First-principles data

cubic RuO₄, at 0.5 GPa | rev-vdW-DF2 | calculated electronic band gap 2.30 eV
BaHg2Si2Se7 (space group Pc), +2% biaxial strain in the (001) plane | PBEsol | hole effective mass mh* harmonically averaged over directions 0.988 m0 | ΔE vs. the undeformed cell 1.782 meV per atom | mean in-plane stress σ∥ (positive = tensile) 0.549 GPa
orthorhombic RuAsP (space group Pmn2₁, #31), -0.75% uniaxial strain along [001] | PET-MAD-S 1.6+D3(BJ) (machine-learned potential) | average volume per atom 15.4 A^3/atom
monoclinic ZrNbMo₂N₄ (space group P2/m, #10), +0.75% biaxial strain in the (001) plane | r2SCAN | average volume per atom 10.8 A^3/atom
rock-salt ScN (space group Fm-3m) | MACE-MPA-0 (machine-learned potential) | isotropic shear modulus μ (Hill approximation) 164.3 GPa | Hill-averaged Young's modulus 383.8 GPa | c11 387.7 GPa | c12 94.81 GPa | c44 177.5 GPa | ν (Hill average) 0.168
trigonal CdSiCS (space group P3m1, #156), -1.5% uniaxial strain along [0001] | PBEsol | average transverse strain 0.349 %
rhombohedral MgInAlO₄ (space group R3m, #160), at 4 GPa | PET-OMat-S (machine-learned potential) | average volume per atom 11.3 A^3/atom
trigonal CdZnSe₂ (space group P3̄m1, #164) | r²SCAN+rVV10 (remark: doubtful: the result may have an error that comes from the set-up or the analysis) | average electron effective mass 0.18 m0
rhombohedral MgZn₄Se₃Te₂ (space group R3m, #160) | SevenNet-l3i5 (machine-learned potential) | isotropic shear modulus μ (Hill approximation) 19.31 GPa | Hill-averaged Young's modulus 51.03 GPa | c11 77.28 GPa | c12 34.55 GPa | c13 29.07 GPa | c33 88.05 GPa
WMoTe4 (space group P-6m2) | optB88-vdW | c33 39.73 GPa | c44 13.56 GPa | ν (Hill average) 0.219
tetragonal Ba₂ZrTiO₆ (space group P4mm, #99) | PBE0 | calculated minimum vertical band gap 4.698 eV
tetragonal Y₄Pd₄AlBi (space group P4/m, #83) | MACE-MPA-0 (machine-learned potential) (remark: without LO-TO splitting) | maximum zone-center phonon frequency (no LO-TO splitting) 184 cm^-1
orthorhombic B₄N₃P (space group Pmm2, #25) | PBEsol (remark: without LO-TO splitting) | maximum zone-center phonon frequency (no LO-TO splitting) 1049 cm^-1
rhombohedral ZnTiI₆ (space group R3̄, #148) | LDA | E_f -1.03 eV atom⁻¹
HfSnO4 (space group Cmmm), +1.6% biaxial strain in the (100) plane | PBE | calculated minimum vertical band gap 1.986 eV
monoclinic NaInI₂O₆ (space group Pc, #7) | PBE+rVV10L (remark: doubtful: it includes the strain energy of another functional's geometry) | E_f -0.74 eV atom⁻¹
orthorhombic K₂CuAs (space group Cmcm, #63) | r²SCAN+D3(BJ) | average electron effective mass 0.35 m0
tetragonal Zr₂SnHfO₈ (space group I4̄2m, #121) | r2SCAN | lowest q = 0 optical phonon frequency ν_opt (minus sign if imaginary) 44.69 cm^-1
orthorhombic RbKS₃ (space group Cmc2₁, #36), +1.5% uniaxial strain along [001] | PBEsol | lowest q = 0 optical phonon frequency ν_opt (minus sign if imaginary) 51.46 cm^-1 | direction-averaged optical dielectric constant 4.167 | long-wavelength refractive index n∞ averaged over polarisation directions 2.041
orthorhombic TiNbO₄ (space group Imm2, #44) | PBE | electronic DOS in a window of about ±0.2 eV centered on the Fermi energy 0.588 states/eV per atom | spin polarization around the Fermi energy 54.62 % | largest local magnetic moment (spin contribution) 0.365 μ_B
tetragonal CsRbH₂ (space group P4/mmm, #123) | PBE0 | calculated minimum vertical band gap 3.782 eV
tetragonal PbTiO₃, +1.5% uniaxial strain along [110], other dimensions held | PBE | static relative permittivity 33.4; vs experiment: unstrained PbTiO3 (perovskite, P4mm): static permittivity = 190 (practical ceramic, possibly modified)
GeSiO4 (space group P21), +1.5% uniaxial strain along [100], other dimensions held | r2SCAN | ΔE vs. the undeformed cell 0.105 meV per atom | uniaxial stress (tension positive) 0.761 GPa
monoclinic GeC (space group Pm, #6) | r2SCAN | electronic DOS in a window of about ±0.2 eV centered on the Fermi energy 0.213 states/eV per atom
tetragonal In₂Ga₃As₅ (space group I4̄m2, #119), +0.75% uniaxial strain along [110] | rev-vdW-DF2 | calculated electronic band gap 0.00 eV; vs experiment: Ga0.6In0.4As (alloy, F-43m): band gap = 0.9 eV (polycrystal, direct, n-type, extrapolated to 0 K, optical absorption)
hexagonal ReRu₉ (space group P6̄m2, #187), -1% biaxial strain in the (0001) plane | MACE-MPA-0 (machine-learned potential) | ΔE vs. the undeformed cell 6.768 meV per atom | mean in-plane stress σ∥ (positive = tensile) -7.964 GPa
trigonal Ga₂CCl₂ (space group P3̄m1, #164) | r²SCAN+rVV10 | bulk modulus K 55 GPa
WS₂, sheet, +2% biaxial strain in its plane | PBE (remark: without LO-TO splitting) | maximum zone-center phonon frequency (no LO-TO splitting) 416 cm^-1
FeCo3 (space group Pmm2) | PBE | lattice parameter a 2.515 Å | cell parameter along the b axis 4.101 Å | c lattice constant 4.294 Å | crystallographic density Dx 8.726 g/cc | mean NN distance 2.480 Å | closest interatomic contact involving cobalt 2.473 Å
CoNiGeSi (space group Pmmm) | PBEsol | electronic DOS in a window of about ±0.2 eV centered on the Fermi energy 0.583 states/eV per atom | mean magnitude of the group velocity on the Fermi surface 4.599 10⁵ m/s
cubic CoPt (space group Pm3̄m, #221) | PW91 | E_f 0.10 eV atom⁻¹; vs experiment: CoPt (P4/mmm): formation enthalpy = -25 kJ/mol (thermochemical compilation)
rhombohedral Ge₂STe (space group R3̄m, #166) | PBE (remark: doubtful: the gap is so narrow that the bands may be crossed or inverted) | calculated electronic band gap 0.07 eV